DFT results

Formula, Symmetry, Case, measured, Functional, Remark, Result
SrZnGa, "Imm2, #44", -, -, r²SCAN, -, mean density of states in a window of roughly ±0.2 eV centred on EF 0.405 states/eV per atom
CsAuI₄O₁₂, "C2, #5", "neutral I monovacancy (site 2 of 2), 36-atom cell", undoped CsAuI4O12 (C2): band gap 2.6 eV, HSE, -, computed max. energy gap near EF 2.892 eV; computed E_gap (HOMO-LUMO) 2.892 eV; cell spin magnetic moment 1 μB; maximum site-projected spin moment 0.326 μB
Y₃Si, "Pnma, #62", "(010) face, 4.5 Å film", -, LDA, doubtful: it includes the strain energy of another functional's geometry, surface energy 1.36 J m⁻²
Sc₃In₃Ga₂N₈, "Cm, #8", "neutral Ga on the In site (site 3 of 3), 48-atom cell, from the pure elements", -, MACE-MPA-0+D3(BJ) (machine-learned potential), -, formation energy E_f -0.82 eV
SrAg7Zn5, C2, "neutral Ag interstitial, 26-atom cell, from the pure elements", -, r2SCAN+SOC, doubtful: it includes the strain energy of another functional's geometry, formation energy E_f 1.68 eV
WRuNiSi₃, "R3m, #160", -, -, GGA-PBEsol, -, Voigt–Reuss–Hill shear modulus 58.52 GPa; VRH Young's modulus 159.7 GPa; single-crystal elastic constant C11 271.3 GPa; single-crystal elastic constant C12 147.4 GPa; single-crystal elastic constant C13 152.1 GPa
LiFeAl₂O₆, "C2/m, #12", "(010) face, 16.8 Å film", -, r²SCAN, not the ground state, CBM depth below vacuum 5.47 eV
Hf3AuCu2Zn3, P31m, -, -, HSE, -, mean density of states in a window of roughly ±0.4 eV centred on EF 0.452 states/eV per atom
Sc₅RhIn₄, "P4/mmm, #123", "(110) face, 8.9 Å film", -, HSE, -, WF 3.87 eV
CaCo2Sn2, I4/mmm, "(100) surface, 4.2 Å film", -, GGA-PBEsol, -, mean density of states in a window of roughly ±0.2 eV centred on EF 1.135 states/eV per atom; electron spin polarization in an energy window around EF -49.38 %; maximum site-projected spin moment 0.990 μB
ordered PbS₀.₂₅Se₀.₇₅, "P2₁/m, #11", "(001) face, 12.1 Å film", -, TASK, -, CBM depth below vacuum 2.32 eV
ordered Ge₁.₅Si₂.₅C₃, "P1, #1", "substitutional N impurity at the C site (site 6 of 6), 1 in 12", -, r²SCAN, -, mean density of states in a window of roughly ±0.4 eV centred on EF 0.086 states/eV per atom
TiIrCoSi, F-43m, "Ge substituting for Si, 1 in 8", -, PBEsol+DMFT, not the ground state, largest lasting magnetic moment of any d shell in the paramagnetic regime 1.357 μB; maximum instantaneous local moment of a d shell 1.693 μB
Sn2Ge5Si9, P1, -, -, GGA-PBEsol, -, computed E_gap (HOMO-LUMO) 0.108 eV
elemental silver (Ag), -, "substitutional Nb, 1 in 27", -, r²SCAN, doubtful, substitution energy 2.25 eV
TiTa, P4/nmm, "(001) surface, 6.4 Å film", -, r2SCAN+rVV10, -, computed bandgap 0.00 eV